DFT results

Compound; Space group; System; Theory; Cell volume per atom [Å^3/atom]; experiment
Au3In2; P-3m1; +2% biaxial strain in the (0001) plane; PBE; 22.6; -
palladium nickel boride (Pd2NiB3); #63; uniaxial strain ε = +3% along [010]; PBEsol; 9.5; -
ferroelectric NaNO2; -; -; PBEsol; 13.3; volume = 13.00 Å³/atom (30 K, diffraction)
intermetallic Mo6CoIr; #200; +1.5% isotropic strain within the (111) plane; PBE; 15.3; -